Simulation summary

Formula	Symmetry	Theory	Formation energy [eV/atom]	measured
Mg2O5Ta2	C2/m, monoclinic	r2SCAN	-2.76	-
ZrMnP2S	C2/m	r2SCAN+rVV10	-1.09	-
N3VW	P2_12_12, orthorhombic	r2SCAN	-0.59	-
Fe3Li2O5	Pnna, orthorhombic	r2SCAN+U	-1.81	-
C2Ga2N4O	P1, triclinic	r2SCAN+rVV10	-0.53	-
RhSb4SnZr10	I422, tetragonal	r2SCAN	-0.75	-
CrB-type vanadium monoboride	-	r2SCAN	-0.92	formation enthalpy -138.49 kJ/mol (298 K)
RhGa3P2	P3m1	r2SCAN+rVV10	-0.52	-
Ta5Ge	P-3	r2SCAN	-0.17	-
Y2MoN3	Pnma	r2SCAN	-1.43	-
AsLaS	Pnma, orthorhombic	r2SCAN+rVV10	-1.93	-
N2OTa2	I4/mmm, tetragonal	r2SCAN	-1.73	-
MnAl2O4	Pnma	r2SCAN+U	-2.93	MnAl2O4 (Fd-3m): formation enthalpy -2100 kJ/mol (298 K, thermochemical tables)
As4Ba2Fe3Ir	P2, monoclinic	r2SCAN	-0.65	-
B4H15Li3	Cmmm, orthorhombic	r2SCAN	-0.30	-
F2RuS	P3_121, trigonal	r2SCAN+rVV10	-1.33	-
AlMo3N5	Pmc2_1, orthorhombic	r2SCAN	-0.74	-
PtHf2S5	C2/m	r2SCAN+rVV10	-1.45	-
BiHfNb3S	P4mm, tetragonal	r2SCAN	-0.57	-
O5SbY2	C2, monoclinic	r2SCAN+rVV10	-2.96	-
Nb2O4Ti	Cm, monoclinic	r2SCAN+U	-2.69	-
IrScTe	F-43m, cubic	r2SCAN	-1.02	-
O5Sc2Sn2	P2/c, monoclinic	r2SCAN+rVV10	-2.75	-
ZnScInSe4	P21/c	r2SCAN+rVV10	-1.18	-